crystal, space group, case, theory, remark, result, measured
As2Ni6P, P-6, -, DFT-PBE, -, DOS near EF (about ±0.4 eV) 0.567 states/eV per atom, -
Hf2Si2PI, P4mm, -, DFT-PBE, -, V/N 20 Å³ per atom, -
(11-20)-oriented CGeSi2 surface, R3m, 8.5 Å slab, DFT (r2SCAN), -, DOS near EF (about ±0.2 eV) 0.159 states/eV per atom, -
Ba2O6PbZr, P4/mmm, -, hybrid DFT (HSE06), -, calculated VBM–CBM gap 1.2 eV, -
(11-20)-oriented CuPt-ordered AsIn2P surface, -, 4.2 Å slab, HSE06@PBE, -, ionization potential 5.6 eV, -
IrNiSi2, Pmm2, -, DFT-PBEsol, -, V/N 12 Å³ per atom, -
(11-20)-oriented Cs2O surface, R-3m, 6.4 Å slab, DFT-PBE, -, electron affinity χ 1.6 eV, Cs2O (R-3m): electron affinity 0.6 eV
(11-20)-oriented AsK4PZn surface, R3m, 11.3 Å slab, MS2, doubtful: it includes the strain energy of another functional's geometry, specific surface energy 0.3 J m-2, -
(001)-oriented CoNi4Si10 surface, C2/m, 8.1 Å slab, DFT-PBE, -, DOS near EF (about ±0.2 eV) 0.392 states/eV per atom, -
orthorhombic Sb2Se3, Pnma, "sheet, 1 layer", DFT (LDA), -, calculated direct band gap 0.767 eV, "bulk Sb2Se3 (orthorhombic, Pnma): smallest direct gap 1.17 eV (298 K)"
Hf6ZrC7, R-3m, -, PET-MAD-S 1.6 (machine-learned potential), -, elastic stiffness coefficient c44 184.6 GPa; νH 0.186, -
BiSb3STeSe4, Cm, -, PBE+D3(BJ), -, mean interatomic distance between tellurium and its 2 nearest neighbouring atoms 2.873 Å; mean interatomic distance between selenium and its 2 nearest neighbouring atoms 2.801 Å, -
Al5Cu3, Pmm2, -, PBE+D3(BJ), -, DOS near EF (about ±0.4 eV) 0.330 states/eV per atom, -
fluorite-type CoSi2, Fm-3m, "(111) surface, 6.2 Å film", DFT (LDA), -, work function Φ 5.3 eV, CoSi2 (Fm-3m): work function 4.77 eV (photoemission in ultrahigh vacuum)
AsBInP, P3m1, -, DFT-PBEsol, -, DOS near EF (about ±0.2 eV) 0.081 states/eV per atom, -
Cr2Se2Te, R3m, "sheet, 3 layers", DFT (LDA), doubtful, work function Φ 5.5 eV, -